Calculated properties

When monoclinic Ag<sub>2</sub>PdPtS<sub>4</sub> (space group C2/m) (temperature: 300) is calculated with Boltzmann equation in the hybrid HSE06, the mean lattice thermal conductivity at 300 K by the Boltzmann equation in HSE06 is 11.71 W/(m K), the lattice thermal conductivity in HSE06 at 300 K in the worst direction is 5.67 W/(m K), the ratio of the lattice thermal conductivity in HSE06 at 300 K in the best direction to that in the worst is 3, the mean width of the phonons, as a share of their frequency, in HSE06 at 300 K is 1.5 % and the share of the lattice thermal conductivity that is tunnelling between modes at 300 K by the Boltzmann equation in HSE06 is 0.81 %. When θ-Al<sub>2</sub>O<sub>3</sub> (space group C2/m) (temperature: 300, grain: 20) is calculated with Boltzmann equation in the hybrid HSE06, the mean lattice thermal conductivity at 300 K by the Boltzmann equation in HSE06 is 36.63 W/(m K), the lattice thermal conductivity in its worst direction at 300 K by the Boltzmann equation in HSE06 is 27.32 W/(m K), the ratio of the best direction's lattice thermal conductivity to the worst's at 300 K by the Boltzmann equation in HSE06 is 1.75, the mean width of the phonons, as a share of their frequency, at 300 K by the Boltzmann equation in HSE06 is 0.74 %, the share of the lattice thermal conductivity that is tunnelling between modes at 300 K by the Boltzmann equation in HSE06 is 1.22 % and the mean lattice thermal conductivity in HSE06 at 300 K in grains of 20 nm is 12.7 W/(m K). Experiment gives Al2O3 (sapphire, R-3c) a thermal conductivity of 0.35 W/(cm K) (300 K). When triclinic Ba<sub>4</sub>ZrN<sub>4</sub> (space group P-1) (temperature: 300) is calculated with Boltzmann equation in the hybrid HSE06, the mean lattice thermal conductivity at 300 K by the Boltzmann equation in HSE06 is 1.07 W/(m K), the lattice thermal conductivity in its worst direction at 300 K by the Boltzmann equation in HSE06 is 0.94 W/(m K), the ratio of the best direction's lattice thermal conductivity to the worst's at 300 K by the Boltzmann equation in HSE06 is 1.36, the mean width of the phonons, as a share of their frequency, at 300 K by the Boltzmann equation in HSE06 is 7.20 % and the share of the lattice thermal conductivity that is tunnelling between modes at 300 K by the Boltzmann equation in HSE06 is 38.43 %. We ran Boltzmann equation in the hybrid HSE06 on CsTa3O8 (space group Cmcm) (temperature: 300) and found that its mean lattice thermal conductivity at 300 K by the Boltzmann equation in HSE06 is 2.79 W/(m K), its lattice thermal conductivity in its worst direction at 300 K by the Boltzmann equation in HSE06 is 0.97 W/(m K), its ratio of the best direction's lattice thermal conductivity to the worst's at 300 K by the Boltzmann equation in HSE06 is 5.29, its mean width of the phonons, as a share of their frequency, at 300 K by the Boltzmann equation in HSE06 is 2.15 % and its share of the lattice thermal conductivity that is tunnelling between modes at 300 K by the Boltzmann equation in HSE06 is 8.32 %. We ran Boltzmann equation in the hybrid HSE06 on mcconnellite (CuCrO<sub>2</sub>) (temperature: 300, grain: 20) (remark: without scattering by spins) and found that its mean lattice thermal conductivity at 300 K by the Boltzmann equation in HSE06 is 83.17 W/(m K), its lattice thermal conductivity in its worst direction at 300 K by the Boltzmann equation in HSE06 is 77.90 W/(m K), its ratio of the best direction's lattice thermal conductivity to the worst's at 300 K by the Boltzmann equation in HSE06 is 1.20 and its mean lattice thermal conductivity in HSE06 at 300 K in grains of 20 nm is 14.5 W/(m K). In experiments on it, the thermal conductivity is 5.5 W/(m K) (polycrystal, 300 K). We ran Boltzmann equation in the hybrid HSE06 on orthorhombic MnGaO<sub>3</sub> (space group Pmma) (temperature: 300) (remark: without scattering by spins) and found that its mean lattice thermal conductivity at 300 K by the Boltzmann equation in HSE06 is 8.25 W/(m K), its lattice thermal conductivity in HSE06 at 300 K in the worst direction is 4.70 W/(m K) and its ratio of the lattice thermal conductivity in HSE06 at 300 K in the best direction to that in the worst is 3.2. When trigonal LaMgIO<sub>6</sub> (space group P312) (temperature: 300) is calculated with Boltzmann equation in the hybrid HSE06, the mean lattice thermal conductivity at 300 K by the Boltzmann equation in HSE06 is 6.66 W/(m K), the lattice thermal conductivity in its worst direction at 300 K by the Boltzmann equation in HSE06 is 6.44 W/(m K), the ratio of the best direction's lattice thermal conductivity to the worst's at 300 K by the Boltzmann equation in HSE06 is 1.05, the mean width of the phonons, as a share of their frequency, at 300 K by the Boltzmann equation in HSE06 is 1.41 % and the share of the lattice thermal conductivity that is tunnelling between modes at 300 K by the Boltzmann equation in HSE06 is 2.86 %. We ran Boltzmann equation in the hybrid HSE06 on zinc blende ZnS (space group F-43m) (temperature: 300) and found that its mean lattice thermal conductivity at 300 K by the Boltzmann equation in HSE06 is 35.37 W/(m K), its lattice thermal conductivity in its worst direction at 300 K by the Boltzmann equation in HSE06 is 35.37 W/(m K), its ratio of the best direction's lattice thermal conductivity to the worst's at 300 K by the Boltzmann equation in HSE06 is 1.00, its mean width of the phonons, as a share of their frequency, at 300 K by the Boltzmann equation in HSE06 is 1.93 % and its share of the lattice thermal conductivity that is tunnelling between modes at 300 K by the Boltzmann equation in HSE06 is 1.00 %. Measurements on it find a thermal conductivity of 26.4 W/(m K) (zincblende, 273 K, mineral). We ran Boltzmann equation in the hybrid HSE06 on cubic Sc<sub>3</sub>AsSe<sub>3</sub> (space group Pm-3m) (temperature: 300) and found that its mean lattice thermal conductivity at 300 K by the Boltzmann equation in HSE06 is 6.99 W/(m K), its lattice thermal conductivity in its worst direction at 300 K by the Boltzmann equation in HSE06 is 6.99 W/(m K), its ratio of the best direction's lattice thermal conductivity to the worst's at 300 K by the Boltzmann equation in HSE06 is 1.00, its mean width of the phonons, as a share of their frequency, at 300 K by the Boltzmann equation in HSE06 is 1.71 % and its share of the lattice thermal conductivity that is tunnelling between modes at 300 K by the Boltzmann equation in HSE06 is 3.90 %. We ran Boltzmann equation in the hybrid HSE06 on orthorhombic CsZn₂GeP₃ (space group Ama2, No. 40) (temperature: 300) and found that its mean lattice thermal conductivity at 300 K by the Boltzmann equation in HSE06 is 2.97 W/(m K), its lattice thermal conductivity in its worst direction at 300 K by the Boltzmann equation in HSE06 is 2.77 W/(m K), its ratio of the best direction's lattice thermal conductivity to the worst's at 300 K by the Boltzmann equation in HSE06 is 1.14, its mean width of the phonons, as a share of their frequency, in HSE06 at 300 K is 1.4 % and its share of the lattice thermal conductivity that is tunnelling between modes at 300 K by the Boltzmann equation in HSE06 is 4.90 %. We ran Boltzmann equation in the hybrid HSE06 on Mg3VO4 (space group Cmmm) (temperature: 300, grain: 20) (remark: without scattering by spins) and found that its mean lattice thermal conductivity at 300 K by the Boltzmann equation in HSE06 is 30.11 W/(m K), its lattice thermal conductivity in its worst direction at 300 K by the Boltzmann equation in HSE06 is 26.79 W/(m K), its ratio of the best direction's lattice thermal conductivity to the worst's at 300 K by the Boltzmann equation in HSE06 is 1.26 and its mean lattice thermal conductivity in HSE06 at 300 K in grains of 20 nm is 10.5 W/(m K). We ran Boltzmann equation in the hybrid HSE06 on cubic Be<sub>4</sub>SeS<sub>3</sub> (space group P-43m) (temperature: 300) and found that its mean lattice thermal conductivity at 300 K by the Boltzmann equation in HSE06 is 78.06 W/(m K), its lattice thermal conductivity in HSE06 at 300 K in the worst direction is 78.0 W/(m K), its ratio of the best direction's lattice thermal conductivity to the worst's at 300 K by the Boltzmann equation in HSE06 is 1.00, its mean width of the phonons, as a share of their frequency, at 300 K by the Boltzmann equation in HSE06 is 0.29 % and its share of the lattice thermal conductivity that is tunnelling between modes at 300 K by the Boltzmann equation in HSE06 is 0.42 %. When orthorhombic Rb<sub>2</sub>Mn<sub>3</sub>S<sub>4</sub> (space group Ibam) (temperature: 300) is calculated with Boltzmann equation in the hybrid HSE06 (remark: without scattering by spins), the mean lattice thermal conductivity at 300 K by the Boltzmann equation in HSE06 is 1.13 W/(m K), the lattice thermal conductivity in its worst direction at 300 K by the Boltzmann equation in HSE06 is 0.67 W/(m K) and the ratio of the best direction's lattice thermal conductivity to the worst's at 300 K by the Boltzmann equation in HSE06 is 2.33. We ran Boltzmann equation in the hybrid HSE06 on ZnCo3S4 (space group I-42m) (temperature: 300) (remark: without scattering by spins) and found that its mean lattice thermal conductivity at 300 K by the Boltzmann equation in HSE06 is 48.22 W/(m K), its lattice thermal conductivity in its worst direction at 300 K by the Boltzmann equation in HSE06 is 47.15 W/(m K) and its ratio of the best direction's lattice thermal conductivity to the worst's at 300 K by the Boltzmann equation in HSE06 is 1.03. When rhombohedral Sr<sub>2</sub>Pr<sub>2</sub>As<sub>3</sub>Br (space group R-3m) (temperature: 300) is calculated with Boltzmann equation in the hybrid HSE06, the mean lattice thermal conductivity at 300 K by the Boltzmann equation in HSE06 is 2.44 W/(m K), the lattice thermal conductivity in its worst direction at 300 K by the Boltzmann equation in HSE06 is 1.16 W/(m K), the ratio of the best direction's lattice thermal conductivity to the worst's at 300 K by the Boltzmann equation in HSE06 is 2.66, the mean width of the phonons, as a share of their frequency, at 300 K by the Boltzmann equation in HSE06 is 1.40 % and the share of the lattice thermal conductivity that is tunnelling between modes at 300 K by the Boltzmann equation in HSE06 is 4.52 %. When HfSnO4 (space group P2/c) (temperature: 300) is calculated with Boltzmann equation in the hybrid HSE06, the mean lattice thermal conductivity at 300 K by the Boltzmann equation in HSE06 is 16.36 W/(m K), the lattice thermal conductivity in HSE06 at 300 K in the worst direction is 13.3 W/(m K), the ratio of the best direction's lattice thermal conductivity to the worst's at 300 K by the Boltzmann equation in HSE06 is 1.41, the mean width of the phonons, as a share of their frequency, at 300 K by the Boltzmann equation in HSE06 is 1.08 % and the share of the lattice thermal conductivity that is tunnelling between modes at 300 K by the Boltzmann equation in HSE06 is 1.89 %. When orthorhombic MnGe<sub>3</sub>O<sub>8</sub> (space group Cmmm) (temperature: 300) is calculated with Boltzmann equation in the hybrid HSE06 (remark: without scattering by spins), the mean lattice thermal conductivity at 300 K by the Boltzmann equation in HSE06 is 40.76 W/(m K), the lattice thermal conductivity in its worst direction at 300 K by the Boltzmann equation in HSE06 is 32.83 W/(m K) and the ratio of the best direction's lattice thermal conductivity to the worst's at 300 K by the Boltzmann equation in HSE06 is 1.61. We ran Boltzmann equation in the hybrid HSE06 on monoclinic NaAuS (space group C2/m) (temperature: 300) (remark: relaxed again to an a axis 9% longer than its try's) and found that its mean lattice thermal conductivity at 300 K by the Boltzmann equation in HSE06 is 1.29 W/(m K), its lattice thermal conductivity in its worst direction at 300 K by the Boltzmann equation in HSE06 is 0.89 W/(m K), its ratio of the best direction's lattice thermal conductivity to the worst's at 300 K by the Boltzmann equation in HSE06 is 2.25, its mean width of the phonons, as a share of their frequency, in HSE06 at 300 K is 5.6 % and its share of the lattice thermal conductivity that is tunnelling between modes in HSE06 at 300 K is 11 %. We ran Boltzmann equation in the hybrid HSE06 on orthorhombic AlBO<sub>3</sub> (space group Cmcm) (temperature: 300) and found that its mean lattice thermal conductivity at 300 K by the Boltzmann equation in HSE06 is 33.30 W/(m K), its lattice thermal conductivity in its worst direction at 300 K by the Boltzmann equation in HSE06 is 25.48 W/(m K), its ratio of the best direction's lattice thermal conductivity to the worst's at 300 K by the Boltzmann equation in HSE06 is 1.84, its mean width of the phonons, as a share of their frequency, at 300 K by the Boltzmann equation in HSE06 is 0.82 % and its share of the lattice thermal conductivity that is tunnelling between modes at 300 K by the Boltzmann equation in HSE06 is 0.89 %. When tetragonal Mg<sub>2</sub>HgCdS<sub>4</sub> (space group I-42m) (temperature: 300) is calculated with Boltzmann equation in the hybrid HSE06, the mean lattice thermal conductivity at 300 K by the Boltzmann equation in HSE06 is 4.98 W/(m K), the lattice thermal conductivity in its worst direction at 300 K by the Boltzmann equation in HSE06 is 3.00 W/(m K), the ratio of the best direction's lattice thermal conductivity to the worst's at 300 K by the Boltzmann equation in HSE06 is 1.99, the mean width of the phonons, as a share of their frequency, at 300 K by the Boltzmann equation in HSE06 is 2.03 % and the share of the lattice thermal conductivity that is tunnelling between modes at 300 K by the Boltzmann equation in HSE06 is 2.53 %. We ran Boltzmann equation in the hybrid HSE06 on MgO (temperature: 300) and found that its mean lattice thermal conductivity at 300 K by the Boltzmann equation in HSE06 is 54.28 W/(m K), its lattice thermal conductivity in its worst direction at 300 K by the Boltzmann equation in HSE06 is 54.28 W/(m K), its ratio of the best direction's lattice thermal conductivity to the worst's at 300 K by the Boltzmann equation in HSE06 is 1.00, its mean width of the phonons, as a share of their frequency, at 300 K by the Boltzmann equation in HSE06 is 0.80 % and its share of the lattice thermal conductivity that is tunnelling between modes at 300 K by the Boltzmann equation in HSE06 is 0.43 %. As measured, MgO (Fm-3m) has a thermal conductivity of 36 W/(m K) (approximate value). When CdTe (temperature: 300) is calculated with Boltzmann equation in the hybrid HSE06, the mean lattice thermal conductivity at 300 K by the Boltzmann equation in HSE06 is 6.83 W/(m K), the lattice thermal conductivity in its worst direction at 300 K by the Boltzmann equation in HSE06 is 6.83 W/(m K), the ratio of the best direction's lattice thermal conductivity to the worst's at 300 K by the Boltzmann equation in HSE06 is 1.00 and the mean width of the phonons, as a share of their frequency, at 300 K by the Boltzmann equation in HSE06 is 2.20 %. In experiments on CdTe (F-43m), the thermal conductivity is 6.3 W/(m K) (cubic, 300 K). When Cu2CdGeSe2S2 (space group C2) (temperature: 300) is calculated with Boltzmann equation in the hybrid HSE06, the mean lattice thermal conductivity at 300 K by the Boltzmann equation in HSE06 is 3.92 W/(m K), the lattice thermal conductivity in its worst direction at 300 K by the Boltzmann equation in HSE06 is 3.67 W/(m K), the ratio of the best direction's lattice thermal conductivity to the worst's at 300 K by the Boltzmann equation in HSE06 is 1.11, the mean width of the phonons, as a share of their frequency, at 300 K by the Boltzmann equation in HSE06 is 3.26 % and the share of the lattice thermal conductivity that is tunnelling between modes at 300 K by the Boltzmann equation in HSE06 is 2.48 %. When YPaO4 (space group P4/mmm) (temperature: 300) is calculated with Boltzmann equation in the hybrid HSE06, the mean lattice thermal conductivity at 300 K by the Boltzmann equation in HSE06 is 10.93 W/(m K), the lattice thermal conductivity in its worst direction at 300 K by the Boltzmann equation in HSE06 is 9.31 W/(m K), the ratio of the best direction's lattice thermal conductivity to the worst's at 300 K by the Boltzmann equation in HSE06 is 1.26, the mean width of the phonons, as a share of their frequency, at 300 K by the Boltzmann equation in HSE06 is 2.74 % and the share of the lattice thermal conductivity that is tunnelling between modes at 300 K by the Boltzmann equation in HSE06 is 5.10 %. We ran Boltzmann equation in the hybrid HSE06 on monoclinic RbCrVO₃F₃ (space group No. 11) (temperature: 300) (remark: without scattering by spins) and found that its mean lattice thermal conductivity at 300 K by the Boltzmann equation in HSE06 is 1.17 W/(m K), its lattice thermal conductivity in its worst direction at 300 K by the Boltzmann equation in HSE06 is 0.87 W/(m K) and its ratio of the best direction's lattice thermal conductivity to the worst's at 300 K by the Boltzmann equation in HSE06 is 1.73. We ran Boltzmann equation in the hybrid HSE06 on tetragonal In<sub>2</sub>AsP (space group P-4m2) (temperature: 300) and found that its mean lattice thermal conductivity at 300 K by the Boltzmann equation in HSE06 is 47.44 W/(m K), its lattice thermal conductivity in its worst direction at 300 K by the Boltzmann equation in HSE06 is 45.41 W/(m K), its ratio of the best direction's lattice thermal conductivity to the worst's at 300 K by the Boltzmann equation in HSE06 is 1.07 and its mean width of the phonons, as a share of their frequency, at 300 K by the Boltzmann equation in HSE06 is 0.85 %. We ran Boltzmann equation in the hybrid HSE06 on tetragonal Be<sub>2</sub>NiO<sub>3</sub> (space group P4<sub>2</sub>/mmc) (temperature: 300) and found that its mean lattice thermal conductivity at 300 K by the Boltzmann equation in HSE06 is 129.03 W/(m K), its lattice thermal conductivity in its worst direction at 300 K by the Boltzmann equation in HSE06 is 52.08 W/(m K), its ratio of the best direction's lattice thermal conductivity to the worst's at 300 K by the Boltzmann equation in HSE06 is 3.22, its mean width of the phonons, as a share of their frequency, at 300 K by the Boltzmann equation in HSE06 is 0.22 % and its share of the lattice thermal conductivity that is tunnelling between modes at 300 K by the Boltzmann equation in HSE06 is 0.25 %. We ran Boltzmann equation in the hybrid HSE06 on triclinic AgGaSi<sub>2</sub>AsP<sub>3</sub> (space group P1) (temperature: 300, grain: 50) and found that its mean lattice thermal conductivity at 300 K by the Boltzmann equation in HSE06 is 13.60 W/(m K), its lattice thermal conductivity in its worst direction at 300 K by the Boltzmann equation in HSE06 is 11.91 W/(m K), its ratio of the best direction's lattice thermal conductivity to the worst's at 300 K by the Boltzmann equation in HSE06 is 1.22, its mean width of the phonons, as a share of their frequency, at 300 K by the Boltzmann equation in HSE06 is 0.74 %, its share of the lattice thermal conductivity that is tunnelling between modes at 300 K by the Boltzmann equation in HSE06 is 0.44 % and its mean lattice thermal conductivity in HSE06 at 300 K in grains of 50 nm is 3.5 W/(m K). When orthorhombic TiGe<sub>7</sub>O<sub>16</sub> (space group Cmmm) (temperature: 300) is calculated with Boltzmann equation in the hybrid HSE06, the mean lattice thermal conductivity at 300 K by the Boltzmann equation in HSE06 is 28.68 W/(m K), the lattice thermal conductivity in HSE06 at 300 K in the worst direction is 20.3 W/(m K), the ratio of the best direction's lattice thermal conductivity to the worst's at 300 K by the Boltzmann equation in HSE06 is 2.15 and the mean width of the phonons, as a share of their frequency, at 300 K by the Boltzmann equation in HSE06 is 1.18 %. We ran Boltzmann equation in the hybrid HSE06 on orthorhombic MgTiSb₂O₈ (space group Cmmm, No. 65) (temperature: 300, grain: 20) and found that its mean lattice thermal conductivity at 300 K by the Boltzmann equation in HSE06 is 22.68 W/(m K), its lattice thermal conductivity in its worst direction at 300 K by the Boltzmann equation in HSE06 is 15.67 W/(m K), its ratio of the best direction's lattice thermal conductivity to the worst's at 300 K by the Boltzmann equation in HSE06 is 1.80, its mean width of the phonons, as a share of their frequency, at 300 K by the Boltzmann equation in HSE06 is 1.17 %, its share of the lattice thermal conductivity that is tunnelling between modes at 300 K by the Boltzmann equation in HSE06 is 2.07 % and its mean lattice thermal conductivity in HSE06 at 300 K in grains of 20 nm is 7 W/(m K). We ran Boltzmann equation in the hybrid HSE06 on β-B2O3 (space group Cmc21) (temperature: 300) and found that its mean lattice thermal conductivity at 300 K by the Boltzmann equation in HSE06 is 120.37 W/(m K), its lattice thermal conductivity in its worst direction at 300 K by the Boltzmann equation in HSE06 is 108.46 W/(m K), its ratio of the best direction's lattice thermal conductivity to the worst's at 300 K by the Boltzmann equation in HSE06 is 1.17, its mean width of the phonons, as a share of their frequency, at 300 K by the Boltzmann equation in HSE06 is 0.32 % and its share of the lattice thermal conductivity that is tunnelling between modes at 300 K by the Boltzmann equation in HSE06 is 0.29 %. Experiment gives B2O3 (amorphous) a thermal conductivity of 0.58 W/(m K) (300 K). When tetragonal MgAl<sub>2</sub>SiP<sub>4</sub> (space group I-42m) (temperature: 300) is calculated with Boltzmann equation in the hybrid HSE06, the mean lattice thermal conductivity at 300 K by the Boltzmann equation in HSE06 is 43.44 W/(m K), the lattice thermal conductivity in its worst direction at 300 K by the Boltzmann equation in HSE06 is 42.98 W/(m K), the ratio of the best direction's lattice thermal conductivity to the worst's at 300 K by the Boltzmann equation in HSE06 is 1.02, the mean width of the phonons, as a share of their frequency, at 300 K by the Boltzmann equation in HSE06 is 0.40 % and the share of the lattice thermal conductivity that is tunnelling between modes at 300 K by the Boltzmann equation in HSE06 is 0.37 %.